Calculated properties

YNi2Ga (space group No. 194) was studied in HSE06, where its theoretical band gap equals 0.0 eV.

Within sX-LDA, the (0001) facet of Mg3BN3 (magnesium boronitride) (space group No. 176) (film 8.9 angstroms in thickness) is found to have an electron affinity of 3.0 eV.

Within SevenNet-l3i5 (machine-learned potential), MgRu2Al3 (space group P4/mmm) is found to have a volume of 15 Å³/atom.

Within r2SCAN, a (110)-oriented RbK2H2F surface (space group No. 139) (film 11.2 angstroms in thickness) is found to have a surface energy of 0.2 J/m2.

a (001)-oriented Mg2Y6C surface (space group No. 12) (film 11.4 angstroms in thickness) was studied in r2SCAN (remark: doubtful: it includes the strain energy of another functional's geometry), where its surface energy equals 1.1 J/m2.

Scandium on the calcium site in calcium metagermanate perovskite (space group No. 62) (1 out of 8) was studied in HSE06 (remark: doubtful: it includes the strain energy of another functional's geometry), where its substitution energy equals 0.4 eV.

A neutral Co-on-S antisite in CoSO4 (space group Pnma) (48-atom cell) was studied in r2SCAN+rVV10 (remark: not the ground state), where its net spin moment of the cell equals 27 μB and its largest spin moment on one atom equals 2.763 μB.

A sheet of Sc2BiSbTe6 (space group Pm) (1 layer) was studied in HSE06+D3, where its theoretical smallest direct gap equals 1.594 eV.

Within PBEsol, Sc3Ru2Ir (space group No. 164) is found to have an energy of formation of -0.7 eV/atom.

Within PBEsol, gold on the nickel site (site 2 of 2) in kagome-staircase nickel orthovanadate (1 out of 6) (remark: doubtful: the moment doesn't fit the electron count, so bands are partly filled on this k-mesh) is found to have a net spin moment of the cell of 10.5 μB and a largest spin moment on one atom of 1.505 μB.

A neutral barium vacancy defect in Ba2Ga7Sn (space group No. 115) (calculated in a cell of 30 atoms) was studied in vdW-DF-cx (remark: doubtful), where its density of states within about 0.4 eV of the Fermi level equals 0.334 states/eV per atom.

Within r2SCAN+D3(BJ), a sheet of Sn2PtS4Se2 (space group Cm) (1 layer) is found to have a hole mass (harmonic mean over directions) of 0.408 m_e.

TaCo2Al (space group No. 225) was studied in r2SCAN+SOC, where its net moment equals 0.5 μB/atom. When it is measured, the saturation moment per atom is 0.375 μB.

A neutral fluorine vacancy defect (3-fold site) in RbIO2F2 (rubidium difluoroiodate) (space group No. 29) (24-atom supercell, elemental reference states) was studied in r2SCAN+D3(BJ)-ATM, where its defect formation energy equals 3.7 eV.

Within optPBE-vdW, a (10-10)-oriented TiPd2In surface (space group No. 194) (film 7.6 angstroms in thickness) (remark: doubtful: it includes the strain energy of another functional's geometry) is found to have a surface energy of 1.5 J/m2.

Within HSE06, neutral interstitial barium in BaLa2O4 (space group No. 63) (28-atom supercell, elemental reference states) (remark: doubtful: it includes the strain energy of another functional's geometry) is found to have a defect formation energy of 5.7 eV.